Computed values

We ran TASK on Ti₄TaRu₃Cu₂ (space group Cm, monoclinic) and found that its N(E) within ~0.4 eV of EF is 0.556 states/eV per atom.
We ran HSE06 on TaVO₅ (space group P4/n, tetragonal) and found that its median energy of optical transitions is 7.665 eV.
When the Ru_Ta defect (site 1 of 3) in HfZr₂Ta₃N₆ (space group P3m1, trigonal) (1 out of 12) is calculated with r2SCAN+SOC, the N(E) within ~0.4 eV of EF is 0.289 states/eV per atom.
We ran LDA on a neutral Mg-on-Sb antisite in Mg2Pt5Sb (space group Pbam) (32-atom cell) and found that its N(E) within ~0.4 eV of EF is 0.280 states/eV per atom.
When a LuCuZnAs₂(112̄0) slab (space group P3m1, trigonal) (t_film = 8.1 Å) is calculated with WC, the ionization potential is 4.1 eV.
We ran SOGGA11 on the Sb_Ge defect (10-fold site) in HfTi₃Ge₂Si₆ (space group C2, monoclinic) (1 out of 6) and found that its N(E) within ~0.4 eV of EF is 0.346 states/eV per atom.
We ran r2SCAN+SOC on a TiTaMoRh(110) slab (space group F4̄3m, cubic) (t_film = 8.8 Å) and found that its vacuum work function is 4.6 eV.
When a freestanding sheet of TaW₂S₃Se₃ (space group Cm, monoclinic) (3L) is calculated with r2SCAN+D3(BJ), the average nearest-neighbour interatomic distance is 2.454 angstrom, the thickness between the outermost atoms is 15.68 angstrom and the average layer spacing d_avg is 6.226 angstrom.
We ran HISS+SOC on the (010) surface of Al3B2P4As (space group Cm) (3.6 Å film) and found that its electron affinity is 3.6 eV.
When TiTa₃W₂N₆ (space group P3m1, trigonal) is calculated with PBEsol, the N(E) within ~0.4 eV of EF is 0.363 states/eV per atom, the spin polarization P close to the Fermi level is -2.88 % and the maximum site-projected spin moment is 0.081 μB.
We ran PBEsol on the Cᵢ⁰ defect in Sc₂BiTe (space group R3m, rhombohedral) (28-atom cell, μi = μi(pure element)) and found that its defect formation energy is 1.9 eV.
We ran HSE06 on the Bi_Sb defect in VSbO₅ (space group C2/c, monoclinic) (1 out of 4) and found that its computed widest band gap in the vicinity of the Fermi level is 2.846 eV and its computed ε(lowest unoccupied) − ε(highest occupied) is 2.846 eV.
We ran r2SCAN on CuNbO3 (space group P21/c) and found that its mean atomic volume is 11 Å3/atom. Experimentally, CuNbO3 (C2/m) has a volume of 13.54 Å³/atom (diffraction).
When a RaAg₂SnS₄(010) slab (space group I222, orthorhombic) (t_film = 14.5 Å) is calculated with HSE12s, the electron affinity is 4.0 eV.
We ran r2SCAN+rVV10 on a neutral Br vacancy (next to 1 Mn and 2 V) in V2MnBr6 (space group C2/m) (27-atom cell) (remark: not the ground state) and found that its computed widest band gap in the vicinity of the Fermi level is 0.870 eV and its computed ε(lowest unoccupied) − ε(highest occupied) is 0.870 eV.
When the (001) surface of Y3Pt (space group Pnma) (12.9 Å film) is calculated with PBEsol, the computed band gap Eg is 0.0 eV.
When a BSi₂P(110) slab (space group I4̄2d, tetragonal) (t_film = 15.8 Å) is calculated with vdW-DF3-opt2, the vacuum work function is 5.0 eV.
When a KNa₂P(110) slab (space group Fm3̄m, cubic) (t_film = 10.1 Å) is calculated with PBEsol, the electron affinity is 2.4 eV.
We ran HSE03 on Sb substituting for Zn in Sr2ZnSi2O7 (space group P-421m) (1 in 4) (remark: doubtful) and found that its computed widest band gap in the vicinity of the Fermi level is 1.946 eV.
When HfTa₂C₂ (space group Immm, orthorhombic) is calculated with TASK, the N(E) within ~0.4 eV of EF is 0.272 states/eV per atom.
We ran HSE06+D3(BJ) on Mo₂Re₂S₅TeSe₂ (space group Pm, monoclinic) and found that its formation energy is -0.6 eV per atom.
We ran HSE06 on the Ni_Ag defect in AgNCO (space group P2₁/m, monoclinic) (1 out of 8) (remark: doubtful) and found that its computed widest band gap in the vicinity of the Fermi level is 3.099 eV.
We ran rVV10 on a sheet of VPtSe4 (space group C2/m) (1 layer) (remark: doubtful: the cells may differ in a second way, such as a distortion that only some of them made, so their differences needn't come from the stated change) and found that its ionization potential is 5.0 eV.
We ran vdW-DF-cx on a HfNbSn(001) slab (space group I4/mmm, tetragonal) (t_film = 15.2 Å) and found that its N(E) within ~0.2 eV of EF is 0.534 states/eV per atom.